1. SnSe2, sheet, -1.2% uniaxial strain in its plane, at right angles to a shortest lattice vector: GGA-PBE (remark: without LO-TO splitting) top zone-centre optical mode 252 1/cm
2. Ge1 P1 Te2 Ti1, 2D form: rev-vdW-DF2 (remark: without LO-TO splitting) top zone-centre optical mode 277 1/cm
3. Mg1 Mn1 O2 (P3m1): rigid-ion Morse (force field) (remark: not the ground state; without LO-TO splitting) top zone-centre optical mode 573 1/cm
4. Nb2 O5 (Pmmn), uniaxial [001] strain of +2%, laterally clamped: CHGNet 0.3.0 (machine-learned potential) (remark: without LO-TO splitting) top zone-centre optical mode 861 1/cm; vs lab value: unstrained Nb2 O5 (H, P2/m): highest zone-centre phonon = 995 cm⁻¹ (298 K)
5. Co2 P1 (Fm-3m), +1.5% (001) biaxial strain: GGA-PBEsol (remark: without LO-TO splitting) top zone-centre optical mode 402 1/cm
6. ordered Cd0.5Hg0.5Te (P3m1), -2% (0001) biaxial strain: PET-OMat-S+D3(BJ) (machine-learned potential) (remark: without LO-TO splitting) top zone-centre optical mode 149 1/cm
7. NaBCl4 (Cmcm): GGA-PBEsol (remark: without LO-TO splitting) top zone-centre optical mode 685 1/cm
8. Au1 Ga1 S1 Se1, 2D form: GGA-PBE (remark: without LO-TO splitting) top zone-centre optical mode 295 1/cm
9. Ca1 Ga2 O6 Sn1 (R-3), P = 3 GPa: GGA-PBEsol (remark: without LO-TO splitting) top zone-centre optical mode 608 1/cm
10. ordered IrGe0.25Si0.75 (Pm): MACE-MPA-0 (machine-learned potential) (remark: without LO-TO splitting) top zone-centre optical mode 420 1/cm
11. TaFe3 (Fm-3m): MACE-MPA-0 (machine-learned potential) (remark: without LO-TO splitting) top zone-centre optical mode 228 1/cm
12. hcp Zn (P63/mmc): PET-OMat-S (machine-learned potential) (remark: doubtful: it relaxed to a cell whose proportions differ from the given one's by over 8%; without LO-TO splitting) top zone-centre optical mode 168 1/cm; vs lab value: highest zone-centre phonon = 4.57 THz (hcp, 80 K, Γ3+ mode)
13. C1 La1 Lu1 O1 (R3m), uniaxial [0001] strain of +1.5%: SevenNet-0 (machine-learned potential) (remark: without LO-TO splitting) top zone-centre optical mode 495 1/cm
14. GaBNAs (P-6m2): PBE+D4 (remark: without LO-TO splitting) top zone-centre optical mode 916 1/cm
15. ordered Hf0.8Zr0.2N (R-3m): PET-MAD-S 1.6 (machine-learned potential) (remark: without LO-TO splitting) top zone-centre optical mode 523 1/cm
16. InS (Fm-3m), on the lattice of InSe: PBE+D3(BJ) (remark: without LO-TO splitting) top zone-centre optical mode 66 1/cm; vs lab value: unstrained InS (Pnnm): highest zone-centre phonon = 317.6 cm⁻¹ (single crystal, 300 K, Raman scattering)